DFT results

Formula, Space group, Case, Functional, Atomic volume [Å3/atom], experimental value
SrTiN2, R-3m, -, r²SCAN, 12.7, -
Ca5SrAs3At3, "Cm, monoclinic", under 6 GPa pressure, PET-MAD-S 1.6+D3(BJ) (machine-learned potential), 28.2, -
LiICl2, "P6_3/mmc, hexagonal", -, PET-OMAD-S+D3(BJ) (machine-learned potential), 24.0, -
ordered Cd0.25Zn0.75Te, "P-4m2, tetragonal", -, r²SCAN, 30.1, -
KAlO2, Pna21, -, optPBE-vdW, 14.9, KAlO2 (Pbca): volume = 14.35 Å³/atom (diffraction)
AuPt2Zn, I-4m2, -, r²SCAN+D3(BJ), 15.2, -
HgCdMg2S2Se2, "Pmm2, orthorhombic", (010)-plane biaxial strain: -1.5%, r²SCAN, 25.4, -
WCo2GeSi2, P4mm, -, HISS, 11.7, -
Pd3Si2, R-3m, -1.2% biaxial strain in the (0001) plane, TM, 13.8, -
MAX-phase AlTi2N, -, -, optB86b-vdW, 13.1, -
Sn2GeC5, "P3m1, trigonal", -, PET-OMat-S (machine-learned potential), 12.9, -
ordered Hg0.5Zn0.5S, "R3m, rhombohedral", -, PET-OMAD-S (machine-learned potential), 22.1, -
InZnTiHf, "P4mm, tetragonal", -, r²SCAN, 18.3, -
Zn3BeSe4, "R3m, rhombohedral", -, r²SCAN, 21.4, -
Cd3HgSeTe3, "P3m1, trigonal", -, Stillinger-Weber (force field), 32.3, -
Pt4VMnZr2, "Cmmm, orthorhombic", -, r²SCAN, 16.5, -